DFT results

| formula | space group | case | method | remark | result | lab value |
|---|---|---|---|---|---|---|
| RbO3Cl | P21/m | - | DFT (PBEsol) | doubtful | c-axis lattice parameter 7.265 Å | - |
| NbWCSi | R3m, #160 | (0001) biaxial strain, ε = +2.4% | DFT (r2SCAN) | - | ε_zz (z normal to the (0001) plane) -3.063 % | - |
| Zr2SrBaO6 | Imm2, #44 | ε_biax = -3% in the (010) plane, all other strains zero | DFT (PBEsol) | doubtful | orientationally averaged effective hole mass (harmonic average) 2.400 m_0; strain energy per atom 35.52 meV per atom | - |
| AuPd6Fe | P4/mmm, #123 | - | MACE-MPA-0 (machine-learned potential) | - | bulk modulus 156 GPa | - |
| Ti3ZrO8 | C222, #21 | (100) biaxial strain, ε = +1.2% | PET-OMat-S (machine-learned potential) | - | strain energy per atom 2.150 meV per atom; average in-plane normal stress (+ tensile, − compressive) 2.295 GPa | - |
| TlCr2 | I4/mmm, #139 | +1.5% strain along the [001] axis, no transverse cell relaxation | DFT (PBE) | - | frequency of the lowest Γ-point optical mode (negative values denote imaginary frequencies) 106.1 cm-1 | - |
| ZnHgS2 | R3m, #160 | (0001) biaxial strain, ε = +1% | Stillinger-Weber (force field) | - | strain energy per atom 1.883 meV per atom; average in-plane normal stress (+ tensile, − compressive) 1.312 GPa | - |
| SiO2 | P6222, #180 | under an applied pressure of 2.5 GPa | TPSS | - | cell volume per atom 14 A^3/atom | SiO2 (P6222) at ambient pressure: volume 13.23 Å³/atom (diffraction) |
| Pb4SSe2Te | Pmm2, #25 | - | HSEsol | - | theoretical energy gap 0.5 eV | - |
| SiGe | I-4m2, #119 | (001) biaxial strain, ε = -1.6% | Tersoff (force field) | - | frequency of the lowest Γ-point optical mode (negative values denote imaginary frequencies) 146.5 cm-1 | - |
| 2H delafossite GaCuO2 | - | - | DFT (r2SCAN) | - | bulk modulus 175 GPa | GaCuO2 (delafossite, R-3m): bulk modulus 202 GPa (powder) |
| ReSSe | - | atomically thin sheet | DFT (PBE) | doubtful | average in-plane Young's modulus of the sheet 79.94 N/m | - |
| InLiO | P4/mmm | at 5 GPa | MS2 | - | theoretical energy gap 0.0 eV | - |
| AlInN2 | P3m1, #156 | under an applied pressure of 1.5 GPa | PET-OMat-S (machine-learned potential) | - | frequency of the lowest Γ-point optical mode (negative values denote imaginary frequencies) 147.3 cm-1 | - |
| CsNaClI | P4/mmm, #123 | - | DFT (PBEsol) | - | m_e* 0.43 m_0 | - |
| In2Zr3Ba3C2 | P-4m2, #115 | - | DFT (PBEsol) | - | cell volume per atom 25 A^3/atom | - |
| Ni | - | - | DFT-LDA | - | elastic tensor component C12 208.7 GPa; elastic tensor component C44 157.9 GPa; largest local spin magnetic moment μ_spin 0.639 μ_B | C12 150 GPa (10 MHz pulse-echo), C44 124.7 GPa (fcc), ordered moment 0.6 μB (fcc, for Ni, 0 K, neutron diffraction) |
| Mg2BVO6 | R3, #146 | - | DFT (r2SCAN) | - | orientationally averaged effective hole mass (harmonic average) 2.622 m_0 | - |
| NaInO | P4/mmm, #123 | - | revTPSS | - | near-Fermi-level density of states (DOS, window half-width ≈ 0.2 eV) 0.222 states/eV per atom; Fermi-surface average of v_F 5.416 10⁵ m/s | - |
| Ti2NbMoO8 | C2/m, #12 | (010) biaxial strain, ε = -1% | DFT (PBEsol) | - | near-Fermi-level density of states (DOS, window half-width ≈ 0.4 eV) 0.439 states/eV per atom; near-E_F spin polarization 21.57 %; largest local spin magnetic moment μ_spin 1.215 μ_B; strain energy per atom 2.611 meV per atom; average in-plane normal stress (+ tensile, − compressive) -3.750 GPa | - |
| μ-Fe6Ta7 | - | nonmagnetic calculation | DFT (PBEsol) | - | near-Fermi-level density of states (DOS, window half-width ≈ 0.4 eV) 1.412 states/eV per atom | - |
| WHf | Cmmm, #65 | - | DFT-LDA | - | cell volume per atom 17 A^3/atom | - |
| In7Ni4Sb | R3m, #160 | - | DFT-LDA | - | cell volume per atom 19 A^3/atom | - |
| SnGeBi2Te5 | P1, #1 | P1 atomic arrangement with 44% mixed pairs | DFT (PBEsol) | - | relative energy vs. Cm ordering -0.559 meV per atom | - |
| GeTi3C3Sn | Pmmm, #47 | - | SevenNet-l3i5 (machine-learned potential) | - | E_f 0.1 eV per atom | - |
| VZrC2 | R-3m, #166 | under uniaxial strain of -3.6% in the [11-20] direction | PET-OMAD-S (machine-learned potential) | - | cell volume per atom 10 A^3/atom | - |
| VZrSiN | R3m, #160 | - | WC | - | near-Fermi-level density of states (DOS, window half-width ≈ 0.2 eV) 0.659 states/eV per atom; Fermi-surface average of v_F 3.215 10⁵ m/s | - |
| SnZrPb2O6 | Amm2, #38 | - | DFT-LDA | - | relative energy vs. Pmm2 ordering -12.14 meV per atom | - |
| Ba2OTe | R-3m, #166 | - | DFT (PBE) | - | cell volume per atom 32 A^3/atom | Ba2OTe (P4/nmm): volume 31.49 Å³/atom (200 K, diffraction) |
| MoWS2Se2 | Cm, #8 | - | GFN1-xTB (tight binding) | doubtful: it relaxed to a cell whose proportions differ from the given one's by over 8% | cell volume per atom 18 A^3/atom | - |
| BaFe2HfO6 | P4/mmm | - | revTPSS | - | near-Fermi-level density of states (DOS, window half-width ≈ 0.2 eV) 0.465 states/eV per atom; near-E_F spin polarization -64.75 %; largest local spin magnetic moment μ_spin 1.096 μ_B | - |
| PbBaO2 | Pma2, #28 | - | revTPSS | doubtful: it includes the strain energy of another functional's geometry | E_f -1.9 eV per atom | - |